Relaxed structures from a DFT study of interstitial Co in Ga2O3 (C2/m)

They can include metastable forms and reference structures, such as a clean host or a free molecule. Learned potentials proposed many of the starting structures, and made any amorphous part.

A periodic cell (CoGa32O48, charge +3, atomic moments summing to 3.8 μB), relaxed in r2SCAN with forces of up to 0.19 eV/Å left:
81
Lattice="7.5168 1.5199 -5.6385 -6.1282 7.5993 -0.0024 4.7396 7.5993 5.6432" pbc="T T T"
O 3.405 6.097 -5.361
Ga 5.308 3.032 -4.688
Ga 5.247 6.085 -4.634
O 7.168 3.014 -4.287
O 1.049 7.568 -4.269
Ga 8.141 4.542 -4.011
Ga 2.091 6.053 -4.035
Ga 2.025 9.085 -4.038
O 4.793 1.534 -3.533
O 4.771 4.53 -3.528
O 4.919 7.612 -3.459
O 8.727 7.502 -2.267
O 2.528 6.091 -2.241
O 2.581 9.264 -2.227
Co 4.039 10.616 -2.169
O 2.582 11.986 -2.212
O 2.681 3.061 -2.005
Ga 5.261 4.624 -1.763
Ga -0.861 9.085 -1.765
Ga -0.68 6.108 -1.689
Ga 5.448 7.628 -1.689
O 6.409 6.045 -1.474
O 0.292 7.667 -1.455
O 0.07 10.656 -1.515
O 0.291 4.567 -1.422
O 6.475 9.135 -1.433
O 6.46 12.097 -1.438
Ga 8.402 9.037 -1.177
Ga 8.31 6.051 -1.054
Ga 2.198 7.605 -1.067
Ga 2.156 1.498 -0.97
Ga 2.153 4.619 -0.98
Ga 1.771 10.633 -0.885
O -2.046 6.077 -0.412
O 4.079 7.676 -0.383
O -2.067 9.087 -0.36
O 10.211 9.111 -0.391
Ga 6.102 10.616 -0.369
O 4.082 13.595 -0.369
O 4.057 4.636 -0.349
O 4.187 10.635 -0.321
O 2.012 6.119 0.337
O -4.125 7.588 0.345
O 8.158 7.559 0.287
O 1.971 9.148 0.326
O 8.041 10.63 0.279
O 1.98 12.135 0.314
O 2.007 3.049 0.399
Ga -2.187 7.53 0.94
Ga -2.18 10.703 0.944
Ga 3.916 6.098 1.048
Ga 3.891 15.186 0.994
Ga 3.863 9.113 1.082
Ga 3.878 12.181 1.088
O 5.824 6.158 1.32
O -0.315 7.569 1.339
O 5.921 9.289 1.285
O -0.288 10.653 1.274
O 5.92 12.025 1.293
O -0.36 4.529 1.357
Ga 0.66 6.043 1.622
Ga 6.842 7.667 1.619
Ga 0.624 12.213 1.633
Ga 0.615 9.103 1.678
Ga 7.123 10.667 1.923
O -2.531 9.119 2.064
O 3.595 4.546 2.188
O 3.569 7.615 2.189
O 3.538 10.649 2.18
O 3.558 13.685 2.184
O 1.23 9.103 3.397
O 1.192 12.197 3.363
O 1.136 15.245 3.406
Ga 4.061 7.587 3.961
Ga 4.03 10.647 3.956
Ga -2.079 12.099 3.964
O 5.029 9.132 4.231
O -1.113 13.65 4.246
Ga 0.868 10.687 4.47
Ga 0.791 13.691 4.534
O 2.681 10.622 5.25

A periodic cell (CoGa32O48, charge +2, atomic moments summing to 2.9 μB), relaxed in r2SCAN with forces of up to 0.19 eV/Å left:
81
Lattice="7.5168 1.5199 -5.6385 -6.1282 7.5993 -0.0024 4.7396 7.5993 5.6432" pbc="T T T"
O 3.444 6.095 -5.267
Ga 5.366 3.078 -4.636
Ga 5.327 6.09 -4.56
O 7.273 3.058 -4.333
O 1.115 7.556 -4.276
Ga 2.111 6.051 -3.961
Ga 8.169 4.616 -3.929
Ga 2.011 9.098 -3.891
O 5.074 1.516 -3.53
O 5.003 4.548 -3.419
O 4.979 7.609 -3.415
O 2.667 2.88 -2.199
O 2.659 5.997 -2.215
O 8.686 7.637 -2.201
O 2.647 9.109 -2.185
O 2.62 12.196 -2.211
Ga 4.049 1.519 -2.118
Ga -0.64 6.076 -1.657
Ga 5.478 4.531 -1.639
Ga 5.473 7.602 -1.643
Ga 5.444 10.652 -1.641
O 0.339 4.51 -1.423
O 6.443 6.077 -1.353
O 0.409 7.54 -1.414
O 6.453 9.139 -1.378
O 0.375 10.64 -1.405
O 6.454 12.168 -1.37
Ga 8.35 6.095 -1.05
Ga 2.292 7.536 -1.095
Ga 2.262 10.675 -1.081
Ga 2.232 4.556 -1.006
Ga 8.337 9.106 -0.966
Ga 1.868 1.514 -0.752
O -2.019 6.132 -0.355
Co -0.063 9.078 -0.435
O 4.119 13.686 -0.359
O 4.115 4.5 -0.333
O 4.126 7.586 -0.348
O -2.114 9.12 -0.27
O 10.235 9.095 -0.339
O 4.111 10.644 -0.34
O 2.029 9.113 0.35
O 2.053 12.182 0.347
O 1.992 3.067 0.38
O 2.065 6.05 0.353
O -4.148 7.578 0.391
O 8.172 7.598 0.38
O 8.175 10.644 0.41
Ga 3.935 6.074 1.046
Ga 3.932 9.117 1.018
Ga 3.97 15.144 1.013
Ga -2.239 7.596 1.115
Ga -2.216 10.663 1.119
Ga 3.907 12.164 1.057
O -0.238 7.724 1.317
O -0.233 10.559 1.343
O -0.288 4.627 1.363
O 5.835 6.059 1.418
O 5.818 9.107 1.387
O 5.821 12.147 1.41
Ga 6.803 7.58 1.636
Ga 6.795 10.633 1.649
Ga 0.724 6.141 1.655
Ga 0.731 12.14 1.658
Ga 0.905 9.144 1.862
O 3.595 4.571 2.23
O 3.506 7.601 2.171
O -2.571 9.133 2.228
O 3.487 10.63 2.178
O 3.553 13.68 2.224
O 1.183 12.169 3.445
O 1.276 15.35 3.434
O 1.288 9.136 3.587
Ga 3.963 7.569 3.937
Ga 3.95 10.676 3.942
Ga -2.038 12.184 3.998
O 4.925 9.125 4.182
O -1.04 13.729 4.227
Ga 0.85 13.672 4.628
Ga 0.815 10.676 4.666
O 2.711 10.684 5.319

A periodic cell (CoGa32O48, charge +4, atomic moments summing to 1 μB), relaxed in r2SCAN with forces of up to 0.12 eV/Å left:
81
Lattice="7.5168 1.5199 -5.6385 -6.1282 7.5993 -0.0024 4.7396 7.5993 5.6432" pbc="T T T"
O 3.407 6.074 -5.28
Ga 5.332 3.052 -4.729
Ga 5.294 6.055 -4.576
O 7.19 3.02 -4.273
O 1.063 7.566 -4.261
Ga 8.137 4.57 -3.986
Ga 2.043 6.032 -3.998
Ga 2.033 9.097 -3.969
O 4.821 1.486 -3.711
O 4.954 4.497 -3.445
O 4.946 7.569 -3.402
O 2.528 6.074 -2.215
O 8.592 7.616 -2.249
O 2.546 9.097 -2.197
O 2.494 12.118 -2.218
O 2.785 2.96 -2.115
Ga -1.342 9.064 -1.975
Ga 5.365 4.462 -1.655
Ga 5.478 7.518 -1.662
Ga 5.49 10.645 -1.691
Ga -0.733 6.11 -1.644
O 0.321 4.592 -1.427
O 6.409 12.189 -1.39
O 6.389 5.966 -1.347
O 0.1 7.802 -1.307
O 6.359 9.085 -1.257
O 0.093 10.385 -1.315
Ga 8.3 6.054 -1.094
Ga 2.207 7.578 -1.103
Ga 2.216 10.623 -1.094
Ga 2.214 4.571 -1.023
Ga 8.277 9.077 -1.013
Ga 2.078 1.52 -0.949
O 10.212 9.095 -0.457
O 4.085 13.625 -0.388
O 4.065 4.582 -0.308
O -2.046 6.061 -0.319
O 4.113 7.613 -0.341
O 4.119 10.593 -0.345
O -1.94 9.12 -0.205
Co -0.07 9.124 0.16
O 2.01 6.157 0.33
O 8.174 7.505 0.294
O 1.785 9.114 0.29
O 8.167 10.665 0.312
O 2.021 12.059 0.341
O 1.995 3.038 0.36
O -4.126 7.616 0.355
Ga 4.419 9.113 0.826
Ga 3.947 15.126 0.923
Ga 3.928 6.091 1.015
Ga 3.912 12.145 1.022
Ga -2.315 7.564 1.142
Ga -2.323 10.69 1.155
O -0.314 4.593 1.336
O -0.338 7.735 1.295
O -0.344 10.524 1.285
O 5.819 12.055 1.441
O 5.836 6.101 1.451
Ga 0.647 6.143 1.616
O 6.064 9.081 1.556
Ga 0.658 12.102 1.629
Ga 7.017 7.506 1.737
Ga 7.008 10.659 1.747
Ga 2.107 9.121 2.11
O 3.534 4.64 2.23
O 3.495 7.775 2.161
O -2.653 9.126 2.237
O 3.488 10.464 2.184
O 3.569 13.656 2.205
O 1.17 12.132 3.397
O 1.026 9.107 3.481
O 1.427 15.279 3.513
Ga 4.073 7.603 3.966
Ga 4.053 10.694 3.992
Ga -2.065 12.199 3.986
O 5.018 9.149 4.231
O -1.036 13.72 4.223
Ga 0.771 10.668 4.621
Ga 0.862 13.652 4.603
O 2.699 10.649 5.247

A periodic cell (CoGa32O48, charge +5), relaxed in r2SCAN with forces of up to 0.16 eV/Å left:
81
Lattice="7.5168 1.5199 -5.6385 -6.1282 7.5993 -0.0024 4.7396 7.5993 5.6432" pbc="T T T"
O 3.406 6.076 -5.28
Ga 5.324 3.043 -4.736
Ga 5.283 6.052 -4.579
O 7.179 3.02 -4.274
O 1.055 7.562 -4.267
Ga 8.13 4.564 -3.987
Ga 2.041 6.034 -3.999
Ga 2.014 9.093 -3.966
O 4.824 1.484 -3.709
O 4.956 4.494 -3.444
O 4.954 7.567 -3.405
O 8.586 7.613 -2.25
O 2.53 6.076 -2.214
O 2.556 9.098 -2.202
O 2.496 12.111 -2.222
O 2.801 2.958 -2.111
Ga -1.364 9.061 -1.969
Ga 5.368 4.453 -1.652
Ga 5.476 7.515 -1.662
Ga 5.491 10.646 -1.676
Ga -0.733 6.117 -1.645
O 0.325 4.597 -1.425
O 6.393 5.959 -1.356
O 6.409 12.196 -1.392
O 0.101 7.809 -1.302
O 6.355 9.082 -1.252
O 0.091 10.375 -1.312
Ga 8.303 6.049 -1.089
Ga 2.213 7.584 -1.099
Ga 2.215 10.616 -1.09
Ga 2.219 4.571 -1.024
Ga 8.269 9.073 -1.011
Ga 2.071 1.522 -0.947
O 10.201 9.1 -0.47
O 4.08 13.622 -0.385
O 4.073 4.58 -0.3
O -2.043 6.066 -0.315
O 4.115 7.61 -0.341
O 4.118 10.594 -0.343
O -1.937 9.121 -0.188
Co -0.069 9.124 0.176
O 2.013 6.157 0.327
O 8.171 7.502 0.293
O 1.783 9.113 0.3
O 8.161 10.665 0.301
O 2.019 12.057 0.338
O 1.99 3.041 0.36
O -4.138 7.617 0.358
Ga 4.438 9.111 0.818
Ga 3.939 15.124 0.924
Ga 3.932 6.099 1.02
Ga 3.914 12.142 1.023
Ga -2.342 7.558 1.132
Ga -2.342 10.701 1.15
O -0.317 4.592 1.317
O -0.337 7.734 1.272
O -0.341 10.523 1.268
O 5.845 6.104 1.443
O 5.823 12.054 1.446
Ga 0.663 6.128 1.616
O 6.071 9.083 1.568
Ga 0.673 12.117 1.633
Ga 7.025 7.513 1.745
Ga 7.015 10.659 1.75
Ga 2.135 9.123 2.117
O 3.534 4.644 2.229
O 3.508 7.776 2.161
O -2.622 9.128 2.238
O 3.498 10.469 2.186
O 3.564 13.653 2.207
O 0.992 9.106 3.446
O 1.174 12.135 3.4
O 1.439 15.285 3.522
Ga 4.078 7.604 3.968
Ga 4.055 10.698 3.993
Ga -2.073 12.205 3.99
O 5.014 9.153 4.24
O -1.034 13.719 4.216
Ga 0.766 10.671 4.622
Ga 0.856 13.656 4.608
O 2.692 10.645 5.24

A periodic cell (CoGa32O48, charge +2, net moment 3 μB), relaxed in HSE06 with forces of up to 0.17 eV/Å left:
81
Lattice="7.5168 1.5199 -5.6385 -6.1282 7.5993 -0.0024 4.7396 7.5993 5.6432" pbc="T T T"
O 3.422 6.106 -5.212
Ga 5.283 3.06 -4.588
Ga 5.388 6.031 -4.632
O 7.178 3.081 -4.276
O 1.024 7.568 -4.305
Ga 1.936 6.001 -4.093
Ga 1.935 9.131 -4.095
Ga 8.247 4.542 -3.961
O 4.926 1.521 -3.465
O 4.961 4.593 -3.417
O 5.263 7.596 -3.327
Co 3.583 7.56 -2.589
O 2.419 6.094 -2.26
O 2.426 9.033 -2.261
O 2.548 3.022 -2.205
O 8.665 7.584 -2.17
O 2.599 12.096 -2.202
Ga 5.441 4.526 -1.653
Ga -0.784 6.014 -1.687
Ga -0.776 9.123 -1.698
Ga 5.44 10.657 -1.649
O 0.28 4.542 -1.395
O 0.153 7.569 -1.406
Ga 5.785 7.589 -1.416
O 0.286 10.592 -1.393
O 6.431 12.171 -1.367
O 6.522 5.972 -1.32
O 6.526 9.203 -1.331
Ga 2.19 1.508 -1.034
Ga 2.18 4.509 -1.038
Ga 8.412 6.02 -1.033
Ga 8.412 9.146 -1.025
Ga 2.184 10.622 -1.036
Ga 1.885 7.573 -0.791
O 4.129 7.57 -0.477
O 4.073 4.568 -0.382
O 10.242 9.115 -0.363
O 4.073 10.559 -0.386
O 4.11 13.639 -0.36
O -2.042 6.056 -0.307
O -2.053 9.117 -0.348
O 2.042 3.015 0.358
O 2.017 6.058 0.362
O -4.091 7.553 0.43
O 8.151 7.579 0.364
O 2.017 9.093 0.359
O 8.178 10.665 0.372
O 2.042 12.096 0.367
Ga 3.955 6.043 1.028
Ga -2.127 7.626 1.005
Ga 3.954 9.098 1.033
Ga 3.873 15.176 1.038
Ga -2.2 10.624 1.057
Ga 3.889 12.101 1.053
O -0.225 7.605 1.335
O 5.784 12.059 1.348
O -0.248 4.534 1.371
O 5.853 6.072 1.374
O 5.856 9.062 1.364
O -0.292 10.646 1.378
Ga 0.692 6.058 1.711
Ga 6.864 7.567 1.723
Ga 0.696 9.146 1.713
Ga 6.837 10.583 1.662
Ga 0.711 12.155 1.683
O 3.577 7.569 2.147
O 3.561 4.549 2.19
O -2.517 9.082 2.212
O 3.565 10.581 2.2
O 3.534 13.636 2.184
O 1.223 9.137 3.448
O 1.172 12.169 3.465
O 1.196 15.179 3.488
Ga 4.03 7.583 3.934
Ga 4.045 10.602 3.97
Ga -2.083 12.158 3.957
O 5.033 9.085 4.267
O -1.102 13.676 4.256
Ga 0.821 10.642 4.6
Ga 0.792 13.667 4.637
O 2.708 10.651 5.28

A periodic cell (CoGa32O48, charge +1, net moment 2 μB), relaxed in HSE06 with forces of up to 0.11 eV/Å left:
81
Lattice="7.5168 1.5199 -5.6385 -6.1282 7.5993 -0.0024 4.7396 7.5993 5.6432" pbc="T T T"
O 3.421 6.104 -5.284
Ga 5.246 3.039 -4.608
Ga 5.282 6.097 -4.6
O 7.134 3.034 -4.329
O 1.053 7.555 -4.303
Ga 1.973 9.093 -4.092
Ga 2.088 6.069 -3.985
O 4.935 1.502 -3.461
O 4.932 4.574 -3.453
O 4.965 7.634 -3.446
Co 3.535 10.632 -2.861
O 2.572 3.04 -2.193
O 2.548 6.086 -2.213
O 8.694 7.58 -2.211
O 2.441 9.13 -2.246
O 2.441 12.136 -2.247
Ga 5.413 4.571 -1.694
Ga -0.692 6.067 -1.683
Ga 5.419 7.597 -1.671
Ga -0.72 9.099 -1.702
Ga 5.56 10.642 -1.496
O 0.292 4.55 -1.378
O 6.412 6.078 -1.393
O 0.288 7.595 -1.401
O 0.242 10.634 -1.395
O 6.452 9.08 -1.342
O 6.449 12.204 -1.34
Ga 2.198 1.52 -1.053
Ga 2.201 4.563 -1.061
Ga 8.353 9.101 -1.052
Ga 8.315 6.088 -1.044
Ga 2.189 7.581 -1.042
Ga 2.053 10.635 -0.844
O 4.096 4.574 -0.375
O -2.035 6.083 -0.385
O 4.074 7.622 -0.378
O -2.031 9.114 -0.372
O 10.207 9.106 -0.375
O 4.069 13.645 -0.386
O 4.098 10.635 -0.293
O 2.047 6.071 0.348
O 2.045 3.041 0.364
O -4.09 7.605 0.36
O 8.155 7.578 0.353
O 2.015 9.112 0.367
O 8.14 10.639 0.358
O 2.016 12.168 0.362
Ga 3.927 6.089 1.041
Ga -2.13 7.559 0.968
Ga -2.128 10.684 0.966
Ga 3.893 15.177 1.029
Ga 3.932 9.121 1.068
Ga 3.937 12.15 1.064
O -0.328 4.593 1.347
O -0.247 7.576 1.337
O -0.238 10.664 1.323
O 5.83 6.098 1.366
O 5.837 9.125 1.389
O 5.839 12.15 1.392
Ga 0.587 3.051 1.546
Ga 0.727 6.064 1.658
Ga 6.827 7.611 1.665
Ga 0.672 9.115 1.687
Ga 6.83 10.637 1.688
Ga 0.691 12.194 1.689
O 3.604 4.543 2.187
O 3.56 7.602 2.193
O -2.235 9.124 2.197
O 3.542 10.637 2.218
O 3.561 13.662 2.194
O 1.137 9.12 3.446
O 1.166 12.178 3.444
O 1.163 15.206 3.435
Ga 4.031 7.608 3.965
Ga 4.028 10.637 3.978
Ga -2.097 12.174 3.969
O 5.026 9.123 4.265
O -1.109 13.692 4.256
Ga 0.832 10.658 4.595
Ga 0.801 13.692 4.585
O 2.688 10.652 5.275

A periodic cell (CoGa32O48, charge -1), relaxed in HSE06 with forces of up to 0.17 eV/Å left:
81
Lattice="7.5168 1.5199 -5.6385 -6.1282 7.5993 -0.0024 4.7396 7.5993 5.6432" pbc="T T T"
O 3.454 6.086 -5.259
Ga 5.332 3.006 -4.609
Ga 5.317 6.093 -4.594
O 7.218 2.999 -4.27
O 1.132 7.606 -4.268
Ga 2.089 6.074 -3.992
Ga 2.157 9.126 -3.964
O 4.99 1.498 -3.456
O 5.019 4.55 -3.461
O 4.964 7.562 -3.421
O 4.539 10.258 -3.305
O 2.574 3.024 -2.24
O 2.548 6.042 -2.218
O 8.547 7.65 -2.153
O 2.395 9.095 -2.159
O 2.435 12.162 -2.199
Ga 5.464 4.618 -1.705
Ga -0.741 6.061 -1.666
Ga 5.45 7.679 -1.662
Ga -0.643 9.087 -1.716
Ga 5.383 10.77 -1.705
O 0.252 4.547 -1.427
O 0.273 7.556 -1.367
O 6.389 9.223 -1.358
O 6.408 6.131 -1.34
O 0.239 10.655 -1.327
O 6.566 12.168 -1.277
Ga 2.161 1.521 -1.06
Ga 2.157 4.528 -1.066
Ga 2.187 7.56 -1.052
Ga 8.324 6.114 -1.02
Ga 8.285 9.146 -1.001
Ga 2.178 10.631 -1.01
O 4.122 4.592 -0.396
O 4.097 7.598 -0.374
O -1.989 9.082 -0.401
O 10.221 9.08 -0.36
O -2.038 6.096 -0.336
O 4.069 10.651 -0.33
O 4.086 13.695 -0.329
O 1.85 3.028 0.187
O 1.995 6.101 0.299
O -4.12 7.568 0.292
O 2.053 12.202 0.349
O 8.139 7.608 0.391
O 2.059 9.091 0.352
O 8.202 10.62 0.39
Ga -1.788 10.633 0.742
Ga 3.882 6.103 1.047
Ga 3.938 9.139 1.017
Ga 3.935 12.167 1.038
Ga 3.954 15.186 1.024
Ga -2.213 7.573 1.059
O -0.302 4.602 1.365
O 5.81 6.045 1.421
O -0.284 7.624 1.422
O 5.836 9.121 1.367
O -0.024 10.64 1.375
O 5.838 12.152 1.38
Ga 0.604 3.042 1.583
Ga 6.833 10.635 1.643
Ga 0.743 6.081 1.685
Ga 6.795 7.591 1.672
Ga 0.822 9.067 1.721
Ga 0.812 12.214 1.716
O 3.562 7.645 2.176
O 3.554 10.648 2.194
O 3.574 13.684 2.2
O 3.141 4.935 2.337
Co -3.247 10.637 2.333
O 1.151 15.198 3.431
O 1.255 9.106 3.483
O 1.266 12.198 3.475
Ga 4.015 7.521 3.949
Ga -2.125 12.047 3.927
Ga 4.043 10.6 3.955
O 4.993 9.059 4.212
O -1.114 13.603 4.228
Ga 0.888 10.65 4.611
Ga 0.774 13.683 4.609
O 2.74 10.628 5.294

A periodic cell (CoGa32O48, charge +5), relaxed in HSE06 with forces of up to 0.18 eV/Å left:
81
Lattice="7.5168 1.5199 -5.6385 -6.1282 7.5993 -0.0024 4.7396 7.5993 5.6432" pbc="T T T"
O 3.425 6.095 -5.263
Ga 5.368 3.066 -4.65
Ga 5.321 6.07 -4.56
O 7.274 3.075 -4.328
O 1.11 7.577 -4.262
Ga 8.164 4.641 -3.952
Ga 2.061 6.048 -3.993
Ga 2.027 9.116 -3.944
O 5.115 1.521 -3.489
O 5.042 4.511 -3.391
O 4.992 7.606 -3.43
O 2.65 2.872 -2.161
O 2.54 6.037 -2.216
O 8.618 7.662 -2.234
O 2.528 9.122 -2.189
O 2.519 12.171 -2.203
Ga 4.001 1.496 -2.147
Ga 5.514 7.554 -1.688
Ga 5.517 10.653 -1.735
Ga 5.419 4.513 -1.615
Ga -0.704 6.119 -1.642
O 0.296 4.568 -1.434
O 6.42 12.183 -1.36
O 6.427 6.017 -1.327
O 6.397 9.111 -1.309
O 0.289 7.723 -1.187
Ga 8.341 6.111 -1.078
Ga 2.313 7.552 -1.11
O 0.275 10.492 -1.119
Ga 2.319 10.683 -1.072
Ga 2.188 4.575 -1.005
Ga 8.295 9.104 -0.968
Ga 1.767 1.53 -0.777
O -2.055 6.128 -0.369
O 4.141 7.601 -0.365
O 10.212 9.098 -0.364
O 4.15 10.605 -0.37
O 4.095 13.672 -0.37
O 4.063 4.533 -0.346
O -1.825 9.114 -0.336
Co 0.02 9.086 -0.12
O 1.853 9.1 0.245
O 2.041 6.116 0.343
O 2.005 3.047 0.354
O -4.127 7.632 0.353
O 8.188 7.562 0.362
O 8.188 10.653 0.418
O 2.052 12.112 0.372
Ga 4.309 9.113 0.806
Ga 3.909 6.048 1.024
Ga 3.896 12.204 1.036
Ga 3.978 15.175 0.988
Ga -2.24 7.588 1.086
Ga -2.232 10.657 1.113
O -0.289 4.65 1.343
O -0.278 7.816 1.26
O -0.279 10.464 1.263
O 5.798 6.039 1.421
O 5.785 12.107 1.444
O 5.975 9.071 1.468
Ga 0.659 6.207 1.624
Ga 0.655 12.06 1.63
Ga 6.878 7.482 1.653
Ga 6.858 10.659 1.674
O 3.414 7.763 2.142
Ga 1.992 9.134 2.077
O 3.578 4.578 2.218
O -2.623 9.123 2.188
O 3.412 10.487 2.159
O 3.598 13.711 2.231
O 1.141 12.141 3.408
O 1.275 15.324 3.449
O 1.111 9.131 3.58
Ga 3.961 7.573 3.943
Ga 3.941 10.724 3.96
Ga -2.061 12.184 3.99
O 4.861 9.151 4.158
O -1.07 13.739 4.195
Ga 0.828 13.643 4.602
Ga 0.778 10.68 4.663
O 2.687 10.692 5.308

A periodic cell (CoGa32O48, charge +5, net moment 2 μB), relaxed in HSE06 with forces of up to 0.12 eV/Å left:
81
Lattice="7.5168 1.5199 -5.6385 -6.1282 7.5993 -0.0024 4.7396 7.5993 5.6432" pbc="T T T"
O 3.416 6.088 -5.27
Ga 5.351 3.061 -4.654
Ga 5.311 6.07 -4.566
O 7.255 3.065 -4.328
O 1.106 7.581 -4.273
Ga 2.059 6.055 -3.992
Ga 8.134 4.625 -3.939
Ga 2.009 9.117 -3.916
O 5.078 1.526 -3.513
O 5.03 4.513 -3.399
O 4.97 7.596 -3.426
O 2.542 6.041 -2.218
O 8.626 7.653 -2.233
O 2.566 9.136 -2.182
O 2.517 12.165 -2.199
Ga 4.03 1.487 -2.117
O 2.667 2.865 -2.147
Ga 5.502 7.553 -1.685
Ga 5.503 10.653 -1.723
Ga 5.411 4.516 -1.624
Ga -0.687 6.16 -1.628
O 0.296 4.584 -1.433
O 6.424 12.185 -1.392
O 6.421 6.018 -1.328
O 6.392 9.109 -1.318
O 0.299 7.742 -1.245
Ga 8.342 6.106 -1.078
Ga 2.278 7.565 -1.123
O 0.268 10.539 -1.079
Ga 2.302 10.673 -1.065
Ga 2.176 4.588 -1.006
Ga 8.288 9.1 -0.975
Ga 1.77 1.521 -0.785
O 4.049 4.526 -0.355
O -2.061 6.123 -0.363
O 4.133 7.597 -0.363
O 10.2 9.103 -0.376
O 4.143 10.61 -0.363
O 4.105 13.677 -0.375
O -1.834 9.073 -0.298
Co 0.002 9.003 -0.006
O 2.046 6.104 0.349
O 1.844 9.071 0.294
O 1.978 3.038 0.358
O -4.149 7.628 0.362
O 8.184 7.563 0.357
O 8.178 10.655 0.401
O 2.084 12.13 0.377
Ga 4.318 9.112 0.802
Ga 3.909 6.05 1.013
Ga 3.917 12.215 1.036
Ga 3.97 15.178 0.994
Ga -2.276 7.572 1.095
O -0.258 10.54 1.078
Ga -2.295 10.671 1.08
O -0.292 7.757 1.246
O -0.299 4.639 1.345
O 5.811 6.054 1.417
O 5.799 12.106 1.439
O 5.982 9.084 1.47
Ga 0.68 6.171 1.627
Ga 0.719 12.125 1.635
Ga 6.887 7.505 1.659
Ga 6.878 10.663 1.688
Ga 2.061 9.106 2.114
O 3.591 4.579 2.206
O 3.453 7.753 2.158
O -2.568 9.142 2.178
O 3.437 10.479 2.165
O 3.601 13.71 2.236
O 1.149 12.138 3.408
O 1.072 9.134 3.546
O 1.28 15.33 3.459
Ga 3.976 7.565 3.965
Ga 3.949 10.739 3.969
Ga -2.06 12.187 3.98
O 4.861 9.156 4.16
O -1.057 13.732 4.191
Ga 0.832 13.644 4.613
Ga 0.772 10.675 4.666
O 2.679 10.686 5.3

A periodic cell (CoGa32O48, charge +3), relaxed in HSE06 with forces of up to 0.17 eV/Å left:
81
Lattice="7.5168 1.5199 -5.6385 -6.1282 7.5993 -0.0024 4.7396 7.5993 5.6432" pbc="T T T"
O 3.412 6.106 -5.265
Ga 5.313 3.077 -4.683
Ga 5.316 6.075 -4.572
O 7.198 3.024 -4.297
O 1.072 7.576 -4.279
Ga 8.167 4.557 -4.008
Ga 2.03 6.036 -4.01
Ga 2.041 9.102 -4
O 4.846 1.492 -3.669
O 4.999 4.532 -3.423
O 5.028 7.605 -3.411
O 2.495 6.061 -2.23
O 8.616 7.61 -2.222
O 2.537 9.1 -2.234
O 2.475 12.132 -2.232
O 2.655 2.975 -2.132
Ga -1.129 9.053 -1.95
Ga 5.506 10.654 -1.684
Ga 5.409 4.488 -1.642
Ga -0.704 6.085 -1.636
Ga 5.482 7.56 -1.645
O 0.283 4.544 -1.42
O 6.414 12.199 -1.373
O 6.393 6.009 -1.34
O 0.166 7.744 -1.293
O 6.398 9.106 -1.302
O 0.134 10.428 -1.335
Ga 8.305 6.059 -1.079
Ga 2.23 7.574 -1.133
Ga 2.255 10.637 -1.117
Ga 2.041 1.517 -0.994
Ga 2.192 4.541 -1.046
Ga 8.28 9.081 -0.955
O 10.201 9.075 -0.406
O 4.118 10.596 -0.38
O 4.08 13.634 -0.384
O 4.066 4.564 -0.349
O -2.023 6.106 -0.316
O 4.104 7.625 -0.342
O -1.859 9.078 -0.225
Co 0.012 9.144 0.116
O 1.878 9.136 0.238
O 2.029 6.111 0.318
O 8.151 7.52 0.335
O -4.106 7.635 0.35
O 2.02 12.096 0.338
O 2.032 3.001 0.361
O 8.155 10.682 0.389
Ga 4.24 9.15 0.9
Ga 3.939 15.133 0.938
Ga 3.928 6.046 0.977
Ga 3.882 12.142 1.049
Ga -2.263 7.594 1.118
Ga -2.247 10.663 1.135
O -0.289 4.581 1.34
O -0.315 10.545 1.311
O 5.81 6.074 1.433
O -0.066 7.81 1.44
O 5.796 12.079 1.422
O 5.968 9.075 1.476
Ga 0.677 6.1 1.63
Ga 0.657 12.081 1.641
Ga 6.922 7.516 1.721
Ga 6.909 10.638 1.737
Ga 1.759 8.803 2.043
O 3.448 10.488 2.148
O 3.547 4.607 2.211
O 3.378 7.747 2.174
O -2.595 9.113 2.231
O 3.595 13.674 2.218
O 1.154 12.166 3.417
O 1.302 15.258 3.492
O 1.152 9.136 3.634
Ga 3.975 10.663 3.937
Ga 4.005 7.599 3.963
Ga -2.079 12.196 3.974
O 4.964 9.133 4.201
O -1.08 13.729 4.209
Ga 0.777 10.702 4.649
Ga 0.843 13.686 4.59
O 2.7 10.684 5.284
